Computed values

- Na4Au3 [Cmmm], +1% biaxial strain in the (001) plane: MACE-MPA-0 (machine-learned potential) volume per atom 22.4 Å³ per atom
- lanthanum rhodium nickel antimonide La$_{4}$RhNi$_{6}$Sb$_{6}$ [Im$\bar{3}$m, No. 229]: DFT (PBE) volume per atom 20.6 Å³ per atom
- α-BiB3O6 [C2], -0.8% uniaxial strain along [001]: PET-OMAD-S (machine-learned potential) volume per atom 11.6 Å³ per atom; vs experiment: unstrained BiB3O6 (C2): volume 11.13 Å³/atom (diffraction)
- gold bismuth chloride AuBiCl$_{4}$ [Cmmm, No. 65], at 1.5 GPa: PBE+D3(BJ) unit-cell parameter a 8.736 angstrom, cell parameter along the b axis 9.411 angstrom, c-axis length 3.987 angstrom, theoretical density 5.550 g/cm^3, mean nearest-neighbour distance 2.667 angstrom, smallest first-neighbour distance of gold 2.609 angstrom
- WSeTe, 2D form, biaxially strained in plane by +3%: MS2 (remark: doubtful) E$_{vac}$ − E$_{VBM}$ 4.88 eV
- Al$_{2}$CoO$_{4}$ spinel, (001) in-plane biaxial strain of +1.2%: PBE+U largest atomic spin magnetic moment 2.724 μB; vs experiment: unstrained Al2CoO4 (spinel, Fd-3m): ordered moment 1.9 μB (for Co, collinear, along [001])
- calcium strontium oxide CaSr$_{3}$O$_{8}$ [R$\bar{3}$, No. 148]: HSE06@PBE theoretical lowest direct bandgap 5.309 eV
- La2FeGaO6 [R-3]: CHGNet 0.3.0 (machine-learned potential) (remark: not the ground state) lowest zone-centre optic mode frequency (negative when imaginary) -27.78 cm-1
- Ga6P4SbAs [Cm]: DFT (r2SCAN) lowest zone-centre optic mode frequency (negative when imaginary) 69.94 cm-1
- ruthenium cobalt nickel germanide RuCoNi$_{2}$Ge$_{4}$ [Pm, No. 6], (001) in-plane biaxial strain of +3%: MACE-MPA-0 (machine-learned potential) volume per atom 14.6 Å³ per atom
- TiTa intermetallic [Cmmm, No. 65], (010) in-plane biaxial strain of +1%: DFT (PBEsol) density of states at the Fermi level 1.780 states/eV per atom, ⟨v$_{F}$⟩ 3.527 10⁵ m/s, energy relative to the unstrained structure 1.946 meV atom⁻¹, mean in-plane stress (negative in compression) 1.897 GPa
- chromium iron bromide CrFeBr$_{6}$, 2D form: DFT (PBEsol) E$_{vac}$ − E$_{VBM}$ 6.36 eV
- manganese tin oxide MnSnO$_{3}$ [R3c, No. 161]: DFT (PBEsol) formation enthalpy -1.51 eV/atom
- Lu2GaAlO6 [R3]: DFT (PBE) (remark: doubtful) hole effective mass m$_{h}$* harmonically averaged over directions 1.908 m_e
- niobium tungsten oxide NbWO$_{4}$ [Cmmm, No. 65], (001) biaxial strain, ε$_{∥}$ = +3%, ε$_{⊥}$ = 0: DFT (PBE) mean nearest-neighbour distance 2.053 angstrom, smallest first-neighbour distance of niobium 2.128 angstrom, maximum distance from Nb to its first-shell neighbors 2.129 angstrom
- Mo$_{2}$S$_{3}$Se, 2D form: WC (remark: doubtful) electron affinity (EA) 4.35 eV
- ScBaPI2 [P-6m2], at 6 GPa: DFT (PBE) conduction-band effective mass 0.95 m_e
- calcium osmium hydride Ca$_{2}$OsH$_{6}$ [Fm$\bar{3}$m, No. 225], (110) in-plane biaxial strain of +2%: DFT (PBE) theoretical lowest direct bandgap 2.600 eV
- C14 TiCr2 [P63/mmc]: DFT (PBE) formation enthalpy -0.09 eV/atom
- TiPd$_{3}$Al$_{2}$ intermetallic [P$\bar{3}$m1, No. 164]: DFT (PBE) average DOS within approximately ±0.2 eV of the Fermi level 0.376 states/eV per atom
- R-Nb$_{2}$O$_{5}$: DFT (r2SCAN) theoretical VBM–CBM gap 2.67 eV; vs experiment: Nb2O5 (Pbam): band gap 3.35 eV (powder, diffuse reflectance)
- Ga$_{3}$AsSb$_{2}$ [Imm2, No. 44]: DFT (PBEsol) (remark: without LO-TO splitting) highest phonon wavenumber at q = 0 (without LO–TO splitting) 255 cm-1
- Zn2SnSiO6 [R3], +2.4% biaxial strain in the (0001) plane: LDA (VWN) hole effective mass m$_{h}$* harmonically averaged over directions 2.844 m_e
- TaZr2N3 [I4/mmm]: DFT (r2SCAN) theoretical density 9.699 g/cm^3, mean nearest-neighbour distance 2.232 angstrom, unit-cell parameter a 3.200 angstrom, c-axis length 13.56 angstrom, avg. NN distance at the Zr site (6 neighbors) 2.265 angstrom
- AsSbSTe$_{2}$, 2D form, biaxially strained in plane by +0.8%: DFT (PBE) energy relative to the unstrained structure 0.964 meV atom⁻¹, mean in-plane stress (σ$_{xx}$ + σ$_{yy}$)/2 (negative in compression) 0.690 N/m
- tungsten titanium oxide WTiO$_{4}$ [Pmn2$_{1}$, No. 31], (001) biaxial strain, ε$_{∥}$ = +2%, ε$_{⊥}$ = 0: DFT (r2SCAN) mean nearest-neighbour distance 1.961 angstrom, smallest first-neighbour distance of titanium 1.909 angstrom, maximum distance from Ti to its first-shell neighbors 2.122 angstrom
- RbO$_{4}$I [F$\bar{4}$3m, No. 216]: AM05 conduction-band effective mass 0.62 m_e
- WTaS$_{2}$Se$_{2}$ [P3m1, No. 156], at 1.5 GPa: PBE+D3(BJ) unit-cell parameter a 3.274 angstrom, c-axis length 12.17 angstrom, theoretical density 8.627 g/cm^3, mean nearest-neighbour distance 2.473 angstrom, avg. NN distance at the W site (6 neighbors) 2.480 angstrom
- iridium silicide IrSi$_{2}$ [Fm$\bar{3}$m, No. 225]: DFT (PBEsol) (remark: without LO-TO splitting) highest phonon wavenumber at q = 0 (without LO–TO splitting) 317 cm-1
- titanium palladium nickel silicide TiPd$_{2}$NiSi$_{4}$ [Pm, No. 6]: MACE-MPA-0 (machine-learned potential) volume per atom 14.3 Å³ per atom
- tungsten molybdenum oxide W$_{3}$MoO$_{12}$ [Pmm2, No. 25], (001) in-plane biaxial strain of +1.6%: PET-MAD-S 1.6 (machine-learned potential) (remark: without LO-TO splitting) highest phonon wavenumber at q = 0 (without LO–TO splitting) 967 cm-1
- Ni3Sn-type InTi$_{3}$: DFT (PBEsol) (remark: doubtful) average DOS within approximately ±0.2 eV of the Fermi level 0.866 states/eV per atom